DFT results

the PtIr2 (1 0 0) surface [#139] (5.5 Å slab) was studied in r2SCAN, where its density of states within about 0.2 eV of the Fermi energy equals 1.516 states/eV per atom.
Within r2SCAN, a neutral vacant O site (next to 2 Co, 1 Fe and 1 Ni) in NiFeCoO4 [#74] (28-atom supercell) (remark: doubtful: the run may have ended in a false, metastable or unconverged electronic or spin state) is found to have an avg. 1NN radial relaxation around the defect (+ outward, − inward) of -0.013 angstrom and a maximum host-atom displacement of 0.174 angstrom.
A neutral vacant Ca site in Pt3IrCa2Si4 [#115] (30-atom supercell, referenced to the pure elements) was studied in SevenNet-l3i5 (machine-learned potential), where its E_f equals 2.88 eV.
A Bi-for-Ti substitution in Ti2GeN [#194] (25% Bi doping) was studied in PBEsol+DMFT, where its largest long-lived d-shell local moment in the paramagnetic state equals 0.148 Bohr magnetons and its maximum instantaneous local moment of a d shell equals 1.560 Bohr magnetons.
A neutral interstitial O atom in GaIn2Sb3 [#4] (24-atom supercell, referenced to the pure elements) was studied in HSE06 (remark: doubtful: it includes the strain energy of another functional's geometry), where its E_f equals -1.28 eV.
Within HSE06, the Zr2ScP (0 0 1) surface [#63] (12.5 Å slab) (remark: doubtful: it includes the strain energy of another functional's geometry) is found to have a surface energy of 2.16 J/m².
A slab cut parallel to the (10-10) plane of Cu6La2Sr (t_film ≈ 13 Å, surface ∥ parent {11-20}_hex, Li replacing the outermost Cu) was studied in PBEsol, where its calculated VBM–CBM gap equals 0.00 eV.
Neutral antisite Cu on the Ga sublattice in AlGa4CuTe8 [#111] (28-atom supercell, referenced to the pure elements) was studied in LDA (remark: doubtful: it includes the strain energy of another functional's geometry), where its E_f equals 1.42 eV.
A Bi-for-Zr substitution in zirconium pentatelluride (ZrTe5) [#63] (site fraction 1/6) was studied in vdW-DF-C09 (remark: doubtful: it includes the strain energy of another functional's geometry), where its substitution energy equals 3.86 eV.
BiInPd2Zr2 [#122] was studied in PET-OMAD-S (machine-learned potential), where its formation energy equals -0.62 eV per atom.
the BiScCa2O6 (0 1 0) surface [#14] (8.6 Å slab) was studied in PBEsol, where its electron affinity equals 4.96 eV.
Within PBEsol, an Ag-for-Pt substitution in CuPt2Y [#123] (site fraction 1/16) is found to have a density of states within about 0.4 eV of the Fermi energy of 0.232 states/eV per atom.
Li substituting for Mg in CsK3Mg2Pb2 [Pm] (1 in 8) was studied in HSE06 (remark: doubtful: the step to a band edge, which was taken from another method's bands, may not hold here), where its calculated electronic gap between occupied and empty levels equals 0.000 eV.
Within rev-vdW-DF2, an Au-for-Pt substitution (13-fold site) in AlPt6Mg5 [#71] (site fraction 1/12) is found to have a density of states within about 0.4 eV of the Fermi energy of 0.229 states/eV per atom.
Within PET-OMat-S (machine-learned potential), Rh3Li2NaS6 [#148] is found to have a B0 of 68 GPa.
Within v2-sregTM, the (11-20) surface of CaPtP [P-6m2] (4.0 Å film) is found to have a density of states within about 0.2 eV of the Fermi energy of 0.780 states/eV per atom.
the CoRaO6At (11-20) surface [#149] (5.2 Å slab) was studied in SCAN+rVV10 (remark: doubtful: it includes the strain energy of another functional's geometry), where its surface energy equals 0.76 J/m².
Within HSEsol, the Fr2Se (1 1 0) surface [#225] (8.9 Å slab) is found to have a calculated VBM–CBM gap of 1.75 eV.
the Hg2Cd2STe3 (11-20) surface [#160] (4.5 Å slab) was studied in r2SCAN, where its surface energy equals 0.16 J/m².
Within PET-OMat-S (machine-learned potential), a neutral vacant Hg site (site 3 of 7) in Hg7CdS4Se4 [#6] (32-atom supercell, referenced to the pure elements) is found to have an E_f of 1.96 eV.
the Au4HfSc (0 1 0) surface [#12] (8.8 Å slab) was studied in r2SCAN, where its density of states within about 0.2 eV of the Fermi energy equals 0.477 states/eV per atom.
GaCu2BS4 [#40] was studied in PBEsol, where its formation energy equals -0.46 eV per atom.
Within HSE06, neutral antisite Sn on the Si sublattice (4-fold site) in Sn3GeSi2N8 [#160] (28-atom supercell, referenced to the pure elements) (remark: doubtful: it includes the strain energy of another functional's geometry) is found to have an E_f of 2.08 eV.
A neutral vacant Ir site in IrCa2B [#160] (28-atom supercell) was studied in r2SCAN, where its avg. 1NN radial relaxation around the defect (+ outward, − inward) equals 0.365 angstrom and its maximum host-atom displacement equals 0.367 angstrom.
Na2RbCsSe2 [#99] was studied in r2SCAN0, where its calculated largest gap near EF equals 3.864 eV and its calculated electronic gap between occupied and empty levels equals 3.864 eV.
Within MS0, the PtRh2Ir (11-20) surface [#166] (6.8 Å slab) is found to have a density of states within about 0.2 eV of the Fermi energy of 1.423 states/eV per atom.
Within r2SCAN+rVV10, the Ni3Co2 (0001) surface [#166] (10.0 Å slab) is found to have a work function Φ of 4.86 eV.
Within HSE12s, the (010) surface of Co4Ni [Immm] (3.5 Å film) (remark: doubtful: the cells may be in different spin or electronic states, so their differences needn't come from the stated change) is found to have a work function Φ of 3.84 eV.
Within r2SCAN, a neutral Mg vacancy in MgFeAlO4 [Imma] (28-atom cell) is found to have an avg. 1NN radial relaxation around the defect (+ outward, − inward) of 0.091 angstrom and a maximum host-atom displacement of 0.129 angstrom.
α-cesium tetraiodocadmate [#11] was studied in r2SCAN, where its unit cell dimension a equals 8.052 angstrom, its unit cell dimension b equals 8.472 angstrom and its length of lattice vector c equals 11.07 angstrom. Measurements on it find a = 7.827, b = 8.397, c = 11.05 Å (diffraction, on the paper's own axes).
Within PBEsol, HgZnPd2La [#22] is found to have a density of states within about 0.4 eV of the Fermi energy of 0.506 states/eV per atom, a Voigt–Reuss–Hill shear modulus of 17.17 GPa, a Hill Young's modulus EH of 48.61 GPa, an E_mix (ref. LaPd2Zn2 and LaPd2Hg2, both I4/mmm) of 14.73 meV/atom, a VRH Poisson's ratio of 0.416 and a longitudinal acoustic velocity (polycrystalline average) of 3.424 km s⁻¹.
SrCa2Cr3Ni3P6 [F222] was studied in PBEsol, where its density of states within about 0.4 eV of the Fermi energy equals 0.631 states/eV per atom and its E_mix (ref. SrCrNiP2 and CaCrNiP2, both I-4m2) equals 11.46 meV/atom.